Computed values

HSE06 hybrid DFT gives MgZrP2 (space group R-3m) (remark: doubtful: it includes the strain energy of another functional's geometry) a formation enthalpy of -1.04 eV atom⁻¹.
PET-OMAD-S (machine-learned potential) predicts that ScAu4Zn3 (space group P4/mmm) has a formation enthalpy of -0.40 eV atom⁻¹.
r2SCAN meta-GGA gives YFeAl2 (space group Cmcm) a minimum optical phonon frequency ω_min at the Γ point (imaginary modes negative) of 107.6 cm⁻¹.
AM05 predicts that HfTiN2S (space group I4mm) (+1% biaxial strain in the (001) plane) has a volume per atom of 18.3 Å3/atom.
HSE12s gives ordered Ta0.5Nb0.5Cr2 (space group I-4m2) (remark: doubtful: this method may have relaxed the cell to another structure than the given one) a near-Fermi-level density of states (DOS, window half-width ≈ 0.4 eV) of 0.626 states/eV per atom, a max. Γ phonon freq. (computed cell) of 410.9 cm⁻¹ and a formation energy referenced to the Fd-3m phases of TaCr2 and NbCr2 of -0.629 meV atom⁻¹.
r2SCAN meta-GGA gives RbKHgP (space group P63mc) a near-Fermi-level density of states (DOS, window half-width ≈ 0.2 eV) of 0.729 states/eV per atom.
MS-PBEl predicts that Ge2AlTaO6 (space group Pmm2) (remark: doubtful: it includes the strain energy of another functional's geometry) has a formation enthalpy of -1.96 eV atom⁻¹.
Measurements on unstrained MnCoNiSn (F-43m) find a saturation moment per atom of 1.2 μB (5 K, magnetisation isotherm to 50 kOe). r2SCAN meta-GGA gives quaternary Heusler MnCoNiSn (space group F-43m) (-0.5% biaxial strain in the (001) plane) a magnetic moment per atom of 1.49 μB per atom.
RPA@PBEsol gives MnRh2Al (space group Fm-3m) (remark: doubtful: it includes the strain energy of another functional's geometry) a formation enthalpy of -0.75 eV atom⁻¹.
r2SCAN meta-GGA predicts that calcium peroxide (space group Cmcm) (+3% biaxial strain in the (001) plane, other dimensions held) has a total energy per atom referenced to zero strain of 11.55 meV atom⁻¹ and a ⟨σ∥⟩ (tension positive) of 4.465 GPa.
SevenNet-0 (machine-learned potential) predicts that Cr2AlB (space group P63/mmc) (remark: doubtful: it relaxed to a cell whose proportions differ from the given one's by over 8%) has a minimum optical phonon frequency ω_min at the Γ point (imaginary modes negative) of 75.08 cm⁻¹.
In the lab, unstrained Si (Cmcm) shows a smallest direct gap of 1.51 eV (single crystal, optical absorption). DD-r2SCANH predicts that open-framework silicon (Si24) (+1.6% uniaxial strain along [010], other dimensions held) has a calculated minimum direct energy gap of 1.231 eV.
DFT (PBEsol) gives BaSr2Hf3O9 (space group P4/mmm) (remark: without LO-TO splitting) a highest optical phonon frequency at Γ of 796 cm⁻¹.
Experiment gives unstrained Cu2ZnSnS4 (I-4) a volume of 20.02 Å³/atom (293 K, diffraction). SevenNet-l3i5 (machine-learned potential) gives kesterite-type CZTS (+2% uniaxial strain along [001]) a volume per atom of 20.5 Å3/atom.
r2SCAN meta-GGA gives ScHfRuPt (space group F-43m) (on the lattice of ScHfRuCo) a near-Fermi-level density of states (DOS, window half-width ≈ 0.2 eV) of 0.651 states/eV per atom, an average electron speed at the Fermi level of 4.949 10⁵ m/s, an isotropically averaged Drude plasma energy of 5.611 eV and an orientationally averaged ρλ figure of merit of 9.482 10⁻¹⁶ Ω m².
rigid-ion Morse (force field) gives Sc2CaSnO6 (space group R3) a volume per atom of 12.4 Å3/atom.
r2SCAN meta-GGA gives LiBeP (space group R-3m) a calculated minimum direct energy gap of 2.582 eV.
SOGGA gives Mg2LuAs2 (space group P-3m1) (remark: without LO-TO splitting) a highest optical phonon frequency at Γ of 289 cm⁻¹.
HSE06 hybrid DFT gives EuMg6In2 (space group P4/mmm) a formation enthalpy of -0.17 eV atom⁻¹.
PET-OMat-S (machine-learned potential) gives ordered CaCd0.5Zn0.5O2 (space group I-42m) (remark: doubtful: it relaxed to a cell whose proportions differ from the given one's by over 8%) a volume per atom of 16.1 Å3/atom.
r2SCAN meta-GGA predicts that ordered MoGe0.4Si0.6 (space group P4/mmm) has a calculated VBM–CBM gap of 0.00 eV.
MACE-MPA-0 (machine-learned potential) predicts that CaIn2O4 (space group P21/m) (remark: without LO-TO splitting) has a highest optical phonon frequency at Γ of 547 cm⁻¹.
r2SCAN meta-GGA gives ordered Si0.5Ge0.125Sn0.375 (space group R3m) (-2% biaxial strain in the (0001) plane) an a-axis length of 4.061 Å, a cell parameter along the c axis of 41.69 Å, a D_calc of 4.527 g/cc, an average nearest-neighbour interatomic distance of 2.479 Å, a smallest first-neighbour distance of tin of 2.535 Å and a longest Sn–X distance (X = first-shell neighbor) of 2.701 Å.
EAM (force field) predicts that CuAuAg4 (space group C2/m) has a volume per atom of 16.2 Å3/atom.